{"compound": "orthorhombic CoCu3Ni", "space_group": "Imm2, orthorhombic", "method": "PET-OMat-S (machine-learned potential)", "remark": "without LO-TO splitting", "maximum zone-center phonon frequency (no LO-TO splitting) [cm-1]": 263}
{"compound": "tetragonal AgNi2Sb", "space_group": "P4/mmm, tetragonal", "method": "HSE06 hybrid DFT", "remark": "without LO-TO splitting", "maximum zone-center phonon frequency (no LO-TO splitting) [cm-1]": 215}
{"compound": "trigonal Al5AsGa3N7", "space_group": "P3m1, trigonal", "method": "PET-MAD-S 1.6 (machine-learned potential)", "remark": "without LO-TO splitting", "maximum zone-center phonon frequency (no LO-TO splitting) [cm-1]": 831}
{"compound": "trigonal HfSe4Sn", "space_group": "P-3m1, trigonal", "method": "PET-OMAD-S+D3(BJ) (machine-learned potential)", "remark": "without LO-TO splitting", "maximum zone-center phonon frequency (no LO-TO splitting) [cm-1]": 259}
{"compound": "triclinic C46H54Si2", "space_group": "P-1, triclinic", "system": "at 2 GPa", "method": "PET-MAD-S 1.6+D3(BJ) (machine-learned potential)", "remark": "without LO-TO splitting", "maximum zone-center phonon frequency (no LO-TO splitting) [cm-1]": 3227}
{"compound": "monoclinic HgS2Te3Zn4", "space_group": "Cm, monoclinic", "method": "PET-OMAD-S (machine-learned potential)", "remark": "without LO-TO splitting", "maximum zone-center phonon frequency (no LO-TO splitting) [cm-1]": 312}
{"compound": "orthorhombic AgCoCuSn", "space_group": "Pmmm, orthorhombic", "system": "+4.5% shear strain between [010] and [100]", "method": "r2SCAN meta-GGA", "remark": "without LO-TO splitting", "maximum zone-center phonon frequency (no LO-TO splitting) [cm-1]": 225}
{"compound": "rhombohedral HfMoNbS6", "space_group": "R3, rhombohedral", "method": "rVV10", "remark": "not the ground state; without LO-TO splitting", "maximum zone-center phonon frequency (no LO-TO splitting) [cm-1]": 344}
{"compound": "trigonal F6LiRbZr", "space_group": "P312, trigonal", "method": "DFT (PBEsol)", "remark": "without LO-TO splitting", "maximum zone-center phonon frequency (no LO-TO splitting) [cm-1]": 570}
{"compound": "orthorhombic Co2Ni3", "space_group": "Immm, orthorhombic", "method": "PET-OMat-S (machine-learned potential)", "remark": "without LO-TO splitting", "maximum zone-center phonon frequency (no LO-TO splitting) [cm-1]": 263}
{"compound": "Co3B", "space_group": "I-42m", "method": "MACE-MPA-0 (machine-learned potential)", "remark": "without LO-TO splitting", "maximum zone-center phonon frequency (no LO-TO splitting) [cm-1]": 525}
{"compound": "hexagonal AuGaZr", "space_group": "P6_3/mmc, hexagonal", "method": "DFT (PBEsol)", "remark": "without LO-TO splitting", "maximum zone-center phonon frequency (no LO-TO splitting) [cm-1]": 224}
{"compound": "tetragonal Lu3Ni2Pd", "space_group": "P4/mmm, tetragonal", "method": "DFT (PBEsol)", "remark": "without LO-TO splitting", "maximum zone-center phonon frequency (no LO-TO splitting) [cm-1]": 146}
{"compound": "monoclinic Bi2La4LuSb2Zr3", "space_group": "C2, monoclinic", "method": "PET-OMat-S (machine-learned potential)", "remark": "without LO-TO splitting", "maximum zone-center phonon frequency (no LO-TO splitting) [cm-1]": 177}
{"compound": "tetragonal MgO4Sn3", "space_group": "P4mm, tetragonal", "method": "MACE-MPA-0+D3(BJ) (machine-learned potential)", "remark": "without LO-TO splitting", "maximum zone-center phonon frequency (no LO-TO splitting) [cm-1]": 612}
{"compound": "cubic AuCdSb", "space_group": "P2_13, cubic", "method": "PET-MAD-S 1.6 (machine-learned potential)", "remark": "without LO-TO splitting", "maximum zone-center phonon frequency (no LO-TO splitting) [cm-1]": 145}
{"compound": "Au2AlBSe4", "space_group": "I-4", "method": "DFT (PBEsol)", "remark": "without LO-TO splitting", "maximum zone-center phonon frequency (no LO-TO splitting) [cm-1]": 530}
{"compound": "Hf2ZrTiO8", "space_group": "P-42m", "method": "DFT (PBEsol)", "remark": "without LO-TO splitting", "maximum zone-center phonon frequency (no LO-TO splitting) [cm-1]": 730}
{"compound": "alpha-cristobalite SiO2", "space_group": "P41212", "method": "rigid-ion Morse (force field)", "remark": "without LO-TO splitting", "maximum zone-center phonon frequency (no LO-TO splitting) [cm-1]": 1087, "expt.": "highest zone-centre phonon = 1196 cm⁻¹ (powder, infrared spectroscopy)"}
{"compound": "ZrPo", "space_group": "P63/mmc", "method": "DFT (PBEsol)", "remark": "without LO-TO splitting", "maximum zone-center phonon frequency (no LO-TO splitting) [cm-1]": 176}
{"compound": "triclinic C12H14N4O6Zn", "space_group": "P-1, triclinic", "system": "at 2 GPa", "method": "PET-OMAD-S+D3(BJ) (machine-learned potential)", "remark": "without LO-TO splitting", "maximum zone-center phonon frequency (no LO-TO splitting) [cm-1]": 3122}
{"compound": "trigonal MgS5Se3Zn7", "space_group": "P3m1, trigonal", "method": "SevenNet-0 (machine-learned potential)", "remark": "without LO-TO splitting", "maximum zone-center phonon frequency (no LO-TO splitting) [cm-1]": 336}
{"compound": "orthorhombic AsGaInN", "space_group": "Pmm2, orthorhombic", "method": "MACE-MPA-0 (machine-learned potential)", "remark": "doubtful: it relaxed to a cell whose proportions differ from the given one's by over 8%; without LO-TO splitting", "maximum zone-center phonon frequency (no LO-TO splitting) [cm-1]": 407}
{"compound": "monoclinic C4F12O5Sb2", "space_group": "C2/c, monoclinic", "system": "at 3 GPa", "method": "r2SCAN+D3(BJ)", "remark": "without LO-TO splitting", "maximum zone-center phonon frequency (no LO-TO splitting) [cm-1]": 1664}
{"compound": "orthorhombic CoGeTi", "space_group": "Pnma, orthorhombic", "method": "SevenNet-l3i5 (machine-learned potential)", "remark": "without LO-TO splitting", "maximum zone-center phonon frequency (no LO-TO splitting) [cm-1]": 298}
{"compound": "trigonal Ag2CuIn2", "space_group": "P-3m1, trigonal", "method": "MACE-MPA-0 (machine-learned potential)", "remark": "without LO-TO splitting", "maximum zone-center phonon frequency (no LO-TO splitting) [cm-1]": 150}
{"compound": "tetragonal HfInPd2", "space_group": "P4/mmm, tetragonal", "system": "+1.6% biaxial strain in the (001) plane", "method": "MACE-MPA-0 (machine-learned potential)", "remark": "without LO-TO splitting", "maximum zone-center phonon frequency (no LO-TO splitting) [cm-1]": 150}
{"compound": "Ag2HfSe3", "space_group": "C2/m", "method": "PET-OMat-S (machine-learned potential)", "remark": "without LO-TO splitting", "maximum zone-center phonon frequency (no LO-TO splitting) [cm-1]": 217}
{"compound": "tetragonal AlHf2V", "space_group": "P4/mmm, tetragonal", "method": "SevenNet-l3i5 (machine-learned potential)", "remark": "without LO-TO splitting", "maximum zone-center phonon frequency (no LO-TO splitting) [cm-1]": 245}
{"compound": "orthorhombic AuCa2Pt", "space_group": "Amm2, orthorhombic", "system": "-1.2% uniaxial strain along [100]", "method": "DFT (PBEsol)", "remark": "without LO-TO splitting", "maximum zone-center phonon frequency (no LO-TO splitting) [cm-1]": 207}
{"compound": "Ag3VTe4", "space_group": "P-43m", "method": "PET-OMAD-S (machine-learned potential)", "remark": "without LO-TO splitting", "maximum zone-center phonon frequency (no LO-TO splitting) [cm-1]": 265}
{"compound": "tetragonal Co3Sc2Zr", "space_group": "P4/mmm, tetragonal", "method": "DFT-LDA", "remark": "doubtful; without LO-TO splitting", "maximum zone-center phonon frequency (no LO-TO splitting) [cm-1]": 298}